Computed values

Crystal; Space group; System; Functional; Remark; Volume per atom [Å³/atom]; experimental value
S2Se2TaW; P3m1; -; PBE+D3(BJ); -; 19.3; -
ordered Zr0.5Ti0.5Si0.75Ge0.25; Pm; -; PBE; -; 16.7; -
PbHgZnTe3; P3m1; -; PET-OMAD-S (machine-learned potential); -; 35.3; -
ordered In0.25Ga0.5Al0.25P; P-4m2; +1.5% uniaxial strain along [001]; GFN1-xTB (tight binding); -; 23.0; -
ordered Sn0.5Si0.5O2; Pmmm; at 5 GPa; rigid-ion Morse (force field); -; 10.0; -
ordered InTe0.5S0.5; R-3m; -; LDA; -; 25.1; -
Al2N3Y; Cm; -; PET-MAD-S 1.6 (machine-learned potential); -; 12.4; -
MnZnTe2; R3m; -; PBEsol; not the ground state; 29.2; -
ordered Hg0.5Zn0.5Se0.5Te0.5; P2; +3% biaxial strain in the (001) plane; MACE-MPA-0 (machine-learned potential); -; 28.4; -
cubic O3PbZr; Pm-3m; -; PBE; -; 14.7; O3PbZr (Pbam): volume = 14.27 Å³/atom (100 K, diffraction)
ordered GeS0.25Se1.75; C2; +1.5% biaxial strain in the (010) plane; r2SCAN; -; 28.3; -
ordered ReS0.5Se1.5; P3m1; -; rev-vdW-DF2; -; 19.4; -
BiInNi2; P4mm; at 16 GPa; r2SCAN; -; 15.7; -
ordered Zr0.5Ti0.5Se2; I-4m2; -; PBEsol; -; 23.5; Zr0.5Ti0.5Se2 (P2/m): volume = 23.13 Å³/atom (diffraction)
ClLiNNb; P-6m2; at 12 GPa; PBEsol; -; 11.6; -
S2ScTa; P-6m2; -; PW91; -; 20.1; -